Simulation summary

In2AlGaN3Sb in Pm by DFT-HSE06 → ΔE_f -0.07 eV atom⁻¹
Co2PtPdSi2 in P4mm, +1.5% uniaxial strain along [110] by vdW-DF-cx → density of electronic states g(E) within roughly 0.2 eV on either side of the Fermi level 0.783 states/eV per atom, strain energy 2.029 meV atom⁻¹, uniaxial stress (tension positive) 3.380 GPa
Hf3NbC4 in Pmmm by DFT-r2SCAN → bulk modulus B_0 270 GPa
LuGaCO in R-3m, no. 166 by SevenNet-l3i5+D3(BJ) (machine-learned potential) → ΔE_f -1.49 eV atom⁻¹
MoIrPt8 in P4/m, no. 83 by MACE-MPA-0 (machine-learned potential) → ΔE_f -0.13 eV atom⁻¹
molybdenum diselenide (MoSe2) in R-3m, no. 166 by r2SCAN+rVV10 → lowest q = 0 optical phonon frequency ν_opt (minus sign if imaginary) 158.8 cm^-1
zinc-blende ZnS in F-43m, no. 216 by DFT-PBEsol → atomic volume 19.2 Å³ per atom [experiment: volume 19.09 Å³/atom (diffraction)]
ScHf3N4 in Pm-3m, no. 221 by OFR2 → atomic volume 11.3 Å³ per atom
W2Mo3C5 in P-6m2, no. 187 by DFT-PBEsol → atomic volume 10.2 Å³ per atom
WSiC2 in Pmc21, on the lattice of TiSiC2 by vdW-DF3-opt2 → density of electronic states g(E) within roughly 0.2 eV on either side of the Fermi level 0.340 states/eV per atom
Ca2AgSn in Fm-3m by DFT (LDA) → ΔE_f -0.58 eV atom⁻¹
TaZrMn4 in F-43m, no. 216, with the lattice vectors of HfZrMn4 by PBEsol+DMFT → largest lasting magnetic moment of any d shell in the paramagnetic regime 0.880 μ_B, maximum short-time (τ = 0) d-shell moment 2.206 μ_B, quasiparticle mass renormalisation 1.877
HfTi4S10 in C2/m, +0.8% biaxial strain in the (001) plane by r2SCAN+rVV10 → longest S bond length in the first coordination shell 2.527 Å, out-of-plane strain ε_⊥ for the (001) orientation -0.526 %
LiTlS in P3m1, no. 156 by DFT-r2SCAN → density ρ 5.505 g/cc, average nearest-neighbor distance 2.569 Å, a-axis lattice constant 3.977 Å, c-axis length 5.359 Å, mean bond length between the Li site and its 3 nearest neighbours 2.384 Å
Mo6ZnSi in Pm-3, no. 200 by TPSS → density of electronic states g(E) within roughly 0.2 eV on either side of the Fermi level 0.437 states/eV per atom
BeAg2GeS4 in I-4, no. 82 by WC (remark: doubtful) → harmonic average of the effective mass of holes over crystal directions 0.545 mₑ
WMoS4 in P-6m2, no. 187, [11-20] axis strained by -3%, remaining dimensions unchanged by BEEF-vdW (remark: without LO-TO splitting) → highest-frequency Γ mode without LO–TO splitting 461 cm^-1
Au2ZnGa2 in P-3m1, no. 164, with the lattice vectors of Pt2ZnGa2 by DFT-r2SCAN → density of electronic states g(E) within roughly 0.2 eV on either side of the Fermi level 0.262 states/eV per atom, direction-averaged Drude plasma frequency 6.937 eV, in-plane Drude plasma frequency 6.971 eV, unscreened plasma frequency along c 6.870 eV, (ρλ)_avg over directions 11.44 10⁻¹⁶ Ω m², ρλ perpendicular to the c-axis 11.66 10⁻¹⁶ Ω m²
V2WMo in Fm-3m, on the lattice of Ta2WMo by DFT-PBEsol (remark: without LO-TO splitting) → highest-frequency Γ mode without LO–TO splitting 218 cm^-1
HfMnAu4 in P4/mmm, no. 123, under an applied pressure of 8 GPa by vdW-DF → net magnetic moment μ 0.66 Bohr magnetons per atom
DyIrSi3 in I4mm, no. 107, uniaxial strain ε = +1% along [100] by DFT-r2SCAN (remark: doubtful: the cells may be in different spin or electronic states, so their differences needn't come from the stated change) → atomic volume 17.2 Å³ per atom
CdY4Se7 in Cm by mBEEF (remark: doubtful: it includes the strain energy of another functional's geometry) → ΔE_f -1.78 eV atom⁻¹
InGaTe5 in Cmc21, no. 36 by PET-MAD-S 1.6+D3(BJ) (machine-learned potential) (remark: doubtful) → E_mix (ref. In2Te5 and Ga2Te5, both Cc) 7.939 meV atom⁻¹
Nb2Fe in P-3m1, no. 164, under an applied pressure of 2.5 GPa by DFT-r2SCAN → lowest q = 0 optical phonon frequency ν_opt (minus sign if imaginary) 179.9 cm^-1